Simulation summary

tin monoselenide (P2<sub>1</sub>/m) / r2SCAN / E<sub>f</sub>: -0.44 eV atom⁻¹ [measured: SnSe (Pnma): formation enthalpy = -86.4 kJ/mol]
Sc3SbTe2 (Immm), (105) surface / r2SCAN+rVV10 / surface energy γ: 0.70 J/m2
Br19 Li1 Rb4 Sn8 Te1 (P1) / HSEsol / theoretical band-gap energy: 2.73 eV
Sb<sub>2</sub>Sn (110) surface (Cmmm) / r2SCAN+rVV10 / E<sub>vac</sub> − E<sub>F</sub>: 4.33 eV
La3GaO6 (R-3), (12-32) surface / PBEsol (remark: perhaps lowered by a distortion) / surface energy γ: 0.81 J/m2
CdGeN2 (Pna21), temperature: 300 / Boltzmann equation in PET-MAD, on a structure that the potential relaxed and DFT didn't / average κ<sub>L</sub> at room temperature (MLIP, BTE): 25.13 W/m-K / MLIP-BTE lattice thermal conductivity κ<sub>L</sub> in the best-conducting direction at room temperature: 26.66 W/m-K / κ<sub>L</sub> along the lowest-κ direction at room temperature (MLIP, BTE): 23.84 W/m-K / κ<sub>ph</sub> anisotropy ratio (max/min, 300 K, MLFF + BTE): 1.12 / directionally averaged lattice thermal conductivity κ<sub>L</sub> of the isotopically pure crystal at room temperature from the phonon BTE with an ML potential: 26.06 W/m-K / avg. phonon linewidth/frequency (300 K, BTE, ML potential): 0.77 %
Cs2Te3 (Cmc21), temperature: 300 / Boltzmann equation in the hybrid HSE06 / directionally averaged HSE06 κ<sub>L</sub> at room temperature: 0.26 W/m-K / lattice thermal conductivity along the least conductive direction at room temperature (BTE, HSE06): 0.24 W/m-K / ratio of maximum to minimum directional lattice thermal conductivity at room temperature from the Boltzmann transport equation with HSE06: 1.25 / HSE06 mean relative line width of the phonon modes at room temperature from the Peierls-Boltzmann equation: 5.91 % / coherence (tunnelling) conductivity normalised to total κ<sub>L</sub> at room temperature (HSE06 + BTE): 26.75 %
AgCdPd<sub>2</sub> (I4/mmm), spin-orbit: if heavy / phonons alone in r2SCAN, at 300 K / phonon-limited electrical resistivity at room temperature (r2SCAN, including any spin-orbit correction): 2.17 μΩ cm / electron MFP at room temperature (r²SCAN, incl. SOC correction if any): 58.9 nm
BaPt<sub>3</sub>Zn<sub>2</sub> (Cmcm) / the Boltzmann equation for a metal (r2SCAN, scaled by Ziman's formula, with PBEsol's spin-orbit correction) / Ziman resistivity ρ<sub>e</sub>-ph at T = 77 K (r²SCAN plus SOC correction, if any): 26.42 μΩ cm
AlNbO<sub>8</sub>Sr<sub>4</sub> (P2<sub>1</sub>/c) / r2SCAN+rVV10 / E<sub>f</sub>: -3.26 eV atom⁻¹
thallium indium diselenide (R3m) / HSE06+D3 / atomic volume: 25.7 Å³/atom [measured: TlInSe2 (I4/mcm): volume = 27.90 Å³/atom (diffraction)]
Li13Cr3Mn2Si10HF10 (P4mm) / r2SCAN / magnetic moment: 0.00 Bohr magnetons per atom
CrMnO<sub>6</sub>V (P-42<sub>1</sub>m) / r2SCAN+U / atomic volume: 9.6 Å³/atom
Os3IrSi4 (R3) / r2SCAN (remark: the magnetic order is undecided) / largest atom-resolved magnetic moment: 0.20 μ_B / μ<sub>0M</sub>: 0.09 T / absolute value of the spin polarization at E<sub>F</sub>: 32 % / energy advantage of parallel spin alignment over the best alternative arrangement: 3 meV per magnetic atom
Ba<sub>2</sub>Cu<sub>2</sub>Gd<sub>2</sub>O<sub>11</sub>Ti<sub>2</sub> (Pmc2<sub>1</sub>) / r2SCAN+U (remark: the magnetic order is undecided) / largest atom-resolved magnetic moment: 6.89 μ_B / μ<sub>0M</sub>: 0.00 T / energy advantage of parallel spin alignment over the best alternative arrangement: -88 meV per magnetic atom
cadmium peroxide (Pnnm) / LDA / atomic volume: 12.1 Å³/atom
AlNb<sub>9</sub>Sb<sub>3</sub>Ti<sub>3</sub> (R3) / r2SCAN+rVV10 / B<sub>0</sub>: 162 GPa
H<sub>4</sub>Pd (I4/mmm) / r2SCAN / atomic volume: 6.8 Å³/atom
Al<sub>2</sub>AuCuTe<sub>4</sub> (I-42m), temperature: 600, bands: hse06, carriers: electrons, doping: 19 / r2SCAN's bands fitted to HSE06's (with spin-orbit coupling) / band gap used in the calculation (HSE06 with spin-orbit coupling): 1.09 eV
K8Ba4Y4Se11SI3Br (Pm) / r2SCAN / E<sub>f</sub>: -2.01 eV atom⁻¹
CsRbK2Pd2P4 (Amm2), (001) surface / r2SCAN+rVV10 / surface energy γ: 0.40 J/m2
FeP<sub>6</sub>Pd (C2/m), start: HSE06 / G0W0 from HSE06 with spin-orbit coupling / energy margin of the topological classification (G0W0): 0.04 eV / signed inversion gap at the G0W0 level (negative when bands are inverted): -0.04 eV
Rb<sub>2</sub>Te<sub>2</sub> (Pbam) / HSE06 / theoretical E<sub>g</sub> (direct): 1.26 eV / theoretical E<sub>g</sub>^SOC: 1.12 eV
CuO<sub>2</sub>Pd (P2/m), temperature: 300 / Boltzmann equation in PET-OMat, on a structure that the potential relaxed and DFT didn't / average κ<sub>L</sub> at room temperature (MLIP, BTE): 28.68 W/m-K / MLIP-BTE lattice thermal conductivity κ<sub>L</sub> in the best-conducting direction at room temperature: 31.39 W/m-K / κ<sub>L</sub> along the lowest-κ direction at room temperature (MLIP, BTE): 23.39 W/m-K / κ<sub>ph</sub> anisotropy ratio (max/min, 300 K, MLFF + BTE): 1.34 / directionally averaged lattice thermal conductivity κ<sub>L</sub> of the isotopically pure crystal at room temperature from the phonon BTE with an ML potential: 29.88 W/m-K / avg. phonon linewidth/frequency (300 K, BTE, ML potential): 1.02 %
cadmium diphosphide (Pna2<sub>1</sub>), temperature: 300 / Boltzmann equation in PET-MAD, on a structure that the potential relaxed and DFT didn't / average κ<sub>L</sub> at room temperature (MLIP, BTE): 7.44 W/m-K / MLIP-BTE lattice thermal conductivity κ<sub>L</sub> in the best-conducting direction at room temperature: 8.00 W/m-K / κ<sub>L</sub> along the lowest-κ direction at room temperature (MLIP, BTE): 7.00 W/m-K / κ<sub>ph</sub> anisotropy ratio (max/min, 300 K, MLFF + BTE): 1.14 / directionally averaged lattice thermal conductivity κ<sub>L</sub> of the isotopically pure crystal at room temperature from the phonon BTE with an ML potential: 7.59 W/m-K / avg. phonon linewidth/frequency (300 K, BTE, ML potential): 1.14 % [measured: CdP2 (P43212): thermal conductivity = 15 W/(m K) (single crystal, 300 K)]
Mg3HgAs16 (C2), temperature: 300 / r2SCAN / lattice thermal conductivity along the most conductive direction at room temperature (BTE, r2SCAN): 0.97 W/m-K / average lattice thermal conductivity κ<sub>L</sub> at room temperature without isotope scattering (Boltzmann transport equation, r2SCAN): 0.84 W/m-K / four-phonon contribution to the total scattering rate of heat-carrying phonons at room temperature (BTE, r2SCAN): 14.0 % / thermal-conductivity-weighted median phonon mean free path at room temperature from r2SCAN BTE calculations: 10.1 nm / a-axis lattice thermal conductivity at room temperature (r2SCAN, phonon BTE): 0.97 W/m-K / b-axis κ<sub>l</sub> at room temperature obtained by solving the BTE with the r²SCAN functional: 0.97 W/m-K
Ir2Pt3P10 (P21/c) / r2SCAN / atomic volume: 15.6 Å³/atom
D03-ordered CoFe<sub>3</sub> (210) surface / r2SCAN / E<sub>vac</sub> − E<sub>F</sub>: 4.22 eV
ordered Mg<sub>0.5</sub>Hg<sub>0.25</sub>Cd<sub>0.25</sub>Se (I-42m) / AMSET without the carriers' screening of phonons (r2SCAN's bands fitted to HSE06's, with spin-orbit coupling) / n-type carrier mobility at 600 K computed with AMSET: 70 cm² V⁻¹ s⁻¹ / n-type PF_max at 600 K calculated with AMSET: 2.9 μW/(cm K²) / S (AMSET, n<sub>e</sub> = 10¹⁹ cm⁻³, T = 600 K): -171 μV/K / maximum figure of merit zT under electron doping at 600 K using an assumed lattice thermal conductivity: 0.15 / electron drift mobility along the second-best axis at T = 600 K from AMSET: 72 cm² V⁻¹ s⁻¹ / electron POP scattering rate at 600 K (undoped crystal): 140.1 per ps
zinc-blende CdS (F-43m) / r2SCAN+rVV10 / atomic volume: 25.0 Å³/atom [measured: volume = 24.81 Å³/atom (diffraction)]
Be<sub>4</sub>Cu<sub>3</sub>Pd (I4/mmm) / revTPSS / ρ<sub>calc</sub>: 6.97 g/cc / DOS at the Fermi level: 0.28 per eV per atom
RuOs3 (P63/mmc), (20-21) surface / r2SCAN / E<sub>vac</sub> − E<sub>F</sub>: 5.22 eV